Comparing methods with experiment: volume

### cubic HfV2O7 (Pa-3)
| source | value | notes |
|---|---|---|
| hybrid DFT (HSE06) | 17.42 Å³/atom | calculated |
| PET-OMAD-S+D3(BJ) (machine-learned potential) | 17.14 Å³/atom | calculated |
| DFT (PBEsol) | 17.43 Å³/atom | calculated |
| r2SCAN+U+rVV10 | 17.31 Å³/atom | calculated |
| DFT (r2SCAN) | 17.47 Å³/atom | calculated |
| expt. | 16.77 Å³/atom | diffraction |

### CsFe2S3 (Cmcm)
| source | value | notes |
|---|---|---|
| DFT (r2SCAN) | 26.18 Å³/atom | calculated |
| r2SCAN+rVV10 | 24.8 Å³/atom | calculated |
| expt. | 25.18 Å³/atom | diffraction |

### RbDy2CuSe4 (Cmcm)
| source | value | notes |
|---|---|---|
| r2SCAN+rVV10 | 25.73 Å³/atom | calculated |
| DFT (r2SCAN) | 26.21 Å³/atom | calculated |
| DFT (PBE) | 26.74 Å³/atom | calculated |
| expt. | 25.94 Å³/atom | diffraction |

### C14H9I (Pnma)
| source | value | notes |
|---|---|---|
| vdW-DF2 | 11.77 Å³/atom | calculated |
| rVV10 | 11.04 Å³/atom | calculated |
| vdW-DF3-opt1 | 10.68 Å³/atom | calculated |
| r2SCAN+D4+SOC | 11.21 Å³/atom | calculated |
| PET-OMAD-S+D3(BJ) (machine-learned potential) | 10.4 Å³/atom | calculated |
| expt. | 11.48 Å³/atom | 293 K, diffraction |

### Na8Fe2O7 (P21/c)
| source | value | notes |
|---|---|---|
| r2SCAN+U | 13.33 Å³/atom | calculated |
| expt. | 13.60 Å³/atom | diffraction |

### NiSi3P4 (I-42m)
| source | value | notes |
|---|---|---|
| MACE-MPA-0 (machine-learned potential) | 17.35 Å³/atom | calculated |
| DFT-LDA | 16.92 Å³/atom | calculated |
| DFT (r2SCAN) | 17.32 Å³/atom | calculated |
| SevenNet-0 (machine-learned potential) | 17.68 Å³/atom | calculated |
| DFT (PBEsol) | 17.25 Å³/atom | calculated |
| expt. | 17.22 Å³/atom | diffraction |

### C3H8ClNO2 (P212121)
| source | value | notes |
|---|---|---|
| r2SCAN+rVV10 | 10.26 Å³/atom | calculated |
| expt. | 10.90 Å³/atom | diffraction |

### C5H7N3O2 (P21/c)
| source | value | notes |
|---|---|---|
| r2SCAN+rVV10 | 9.03 Å³/atom | calculated |
| expt. | 10.00 Å³/atom | 290 K, diffraction |

### RbHoS2 (R-3m)
| source | value | notes |
|---|---|---|
| r2SCAN+rVV10 | 26.56 Å³/atom | calculated |
| expt. | 26.87 Å³/atom | 293 K, diffraction |

### C8H8O4W (Aea2)
| source | value | notes |
|---|---|---|
| r2SCAN+rVV10 | 11.12 Å³/atom | calculated |
| expt. | 11.86 Å³/atom | 200 K, diffraction |

### Ba(NO2)2·H2O (P65)
| source | value | notes |
|---|---|---|
| DFT (r2SCAN) | 12.76 Å³/atom | calculated |
| expt. | 12.93 Å³/atom | diffraction |
| expt. | 12.90 Å³/atom | diffraction |

### C7NBrF4 (Pna21)
| source | value | notes |
|---|---|---|
| rVV10 | 13.73 Å³/atom | calculated |
| r2SCAN+D3(BJ)+SOC | 13.88 Å³/atom | calculated |
| DFT-LDA | 12.77 Å³/atom | calculated |
| HSE06+D3 | 14.6 Å³/atom | calculated |
| PET-OMAD-S+D3(BJ) (machine-learned potential) | 13.95 Å³/atom | calculated |
| expt. | 14.34 Å³/atom | 180 K, diffraction |